Computed values

| Compound | Symmetry | System | Theory | Remark | Result | experiment |
|---|---|---|---|---|---|---|
| delta′-niobium mononitride | - | +1.6% uniaxial deformation along [0001] | SevenNet-l3i5 (machine-learned potential) | without LO-TO splitting | highest-frequency Γ mode without LO–TO splitting 655 cm⁻¹ | - |
| cubic Nb3TiCN3 | Pm-3m | - | LAK | doubtful | DOS near E_F (about ±0.2 eV) 0.510 states/eV per atom | - |
| tetragonal In2BP3 | I-4m2 | +3% uniaxial deformation along [001] | GGA-PBEsol | - | theoretical bandgap 0.25 eV | - |
| hexagonal MoNbCN | P-6m2 | - | PET-OMat-S (machine-learned potential) | without LO-TO splitting | highest-frequency Γ mode without LO–TO splitting 596 cm⁻¹ | - |
| beta-Ga2O3 | C2/m | -2% uniaxial strain along [010] | GFN1-xTB (tight binding) | - | E_strain 2.429 meV per atom; uniaxial stress σ (positive in tension) -3.445 GPa | - |
| tetragonal ruthenium monosilicide | P4/nmm | - | PET-OMAD-S (machine-learned potential) | - | volume per atom 13.0 Å³/atom | - |
| TaNb2 | Cmcm | - | HSE06 | - | lowest zone-centre optic mode frequency (negative when imaginary) 90.05 cm⁻¹ | - |
| orthorhombic MoWNbC3 | Amm2 | - | MS-B86bl | - | DOS near E_F (about ±0.2 eV) 0.490 states/eV per atom | - |
| monoclinic Cd4STe3 | C2/m | - | GGA-PBEsol | without LO-TO splitting | highest-frequency Γ mode without LO–TO splitting 178 cm⁻¹ | - |
| RbCsZnO2 | I4mm | - | SevenNet-l3i5 (machine-learned potential) | - | ΔH_f -1.25 eV/atom | - |
| orthorhombic Ag4HfY | Cmmm | - | r2SCAN-L | - | DOS near E_F (about ±0.2 eV) 0.365 states/eV per atom | - |
| InGa3N3As | P3m1 | - | HSE06 | - | ΔH_f -0.11 eV/atom | - |
| tetragonal indium(III) antimonide | I4_1/amd | - | HSEsol | doubtful: it relaxed to a cell whose proportions differ from the given one's by over 8% | volume per atom 25.8 Å³/atom | InSb (F-43m): volume = 33.98 Å³/atom (diffraction) |
| tetragonal Na4Fr4Te3Se | I4mm | +3% uniaxial deformation along [110] | HSE06 | - | lowest zone-centre optic mode frequency (negative when imaginary) 25.55 cm⁻¹ | - |
| tetragonal Ni2PdRhGe2 | P4mm | - | MACE-MPA-0 (machine-learned potential) | - | elastic stiffness coefficient c44 46.15 GPa; Poisson's ratio (Hill) 0.373; polycrystalline P-wave velocity 4.854 km s⁻¹; speed of sound (shear waves, polycrystal) 2.187 km s⁻¹; θ_D from the mean sound velocity 307.6 K | - |
| rhombohedral Pb5S4Se | R-3m | - | r²SCAN | - | volume per atom 27.2 Å³/atom | - |
| orthorhombic AlCuPt2 | Pmmm | - | MACE-MPA-0 (machine-learned potential) | without LO-TO splitting | highest-frequency Γ mode without LO–TO splitting 257 cm⁻¹ | - |
| hexagonal V3ScB8 | P6/mmm | - | GGA-PBEsol | - | DOS near E_F (about ±0.4 eV) 0.298 states/eV per atom; isotropic shear modulus μ (Hill approximation) 253.2 GPa; Hill Young's modulus E_H 578.7 GPa; elastic stiffness coefficient c11 662.2 GPa; elastic stiffness coefficient c12 95.29 GPa; elastic stiffness coefficient c13 115.0 GPa | - |
| rhombohedral Sn2In3GeSb3 | R3 | - | GGA-PBEsol | - | DOS near E_F (about ±0.4 eV) 0.386 states/eV per atom; isotropic shear modulus μ (Hill approximation) 18.68 GPa; Hill Young's modulus E_H 49.09 GPa; highest Γ-point phonon frequency of the simulation cell 147.1 cm⁻¹; alloy formation enthalpy from the P3m1 parent compounds InSnSb and InGeSb 6.536 meV per atom; Poisson's ratio (Hill) 0.314 | - |
| orthorhombic RuY2Si | Amm2 | - | r²SCAN | - | mass density 5.815 g cm⁻³; average nearest-neighbor distance 2.694 Å; cell length a 3.796 Å; lattice constant b 4.258 Å; lattice parameter c 10.84 Å; ⟨d⟩ from the Ru site to its 2 NNs 2.434 Å | - |
| rhombohedral lanthanum sulfoiodide | R-3m | - | HSE06+BSE | doubtful | binding energy of the first direct exciton 0.609 eV; energy of the first bright exciton 3.457 eV; refractive index at λ = 589 nm from the Bethe–Salpeter equation 2.367 | - |
| cubic Rh2Zr | Fd-3m | - | HSE06 | - | DOS near E_F (about ±0.2 eV) 0.781 states/eV per atom | - |
| cubic InPd3 | Pm-3m | -0.8% uniaxial deformation along [110] | SevenNet-0 (machine-learned potential) | - | volume per atom 16.5 Å³/atom | - |
| orthorhombic ZnCaBaSe3 | Cmcm | - | GGA-PBEsol | - | hole effective mass m_h* harmonically averaged over directions 0.415 mₑ | - |
| D022 Ni3Ta | - | -3.6% biaxial strain in (001), no Poisson relaxation | HSE06 | - | lowest zone-centre optic mode frequency (negative when imaginary) 173.8 cm⁻¹ | - |
| cubic In2BaO4 | Fd-3m | under an applied pressure of 6 GPa | LDA | - | theoretical bandgap 1.71 eV | In2BaO4 (monoclinic, P21/c) at ambient pressure: band gap = 2.8 eV (powder, diffuse reflectance) |
| antifluorite dicalcium germanide | - | +0.75% equibiaxial strain in (001) | GGA-PBEsol | - | volume per atom 30.4 Å³/atom | unstrained Ca2Ge (P63mc): volume = 31.39 Å³/atom (diffraction) |
| cubic ZnCuNiMg | F-43m | under an applied pressure of 2.5 GPa | HSE06 | - | lowest zone-centre optic mode frequency (negative when imaginary) 136.4 cm⁻¹ | - |
| tetragonal ScCuTe2 | I-42d | - | r²SCAN | - | m_e* 1.46 mₑ | - |
| rhombohedral Sn2GeSi | R3m | - | r²SCAN | - | ΔH_f 0.13 eV/atom | - |
| tetragonal Al5CoTi | P4/mmm | - | PET-OMat-S (machine-learned potential) | without LO-TO splitting | highest-frequency Γ mode without LO–TO splitting 368 cm⁻¹ | - |
| tetragonal Si5C4Ge | I-4 | - | r2SCAN+rVV10 | - | ΔH_f -0.03 eV/atom | - |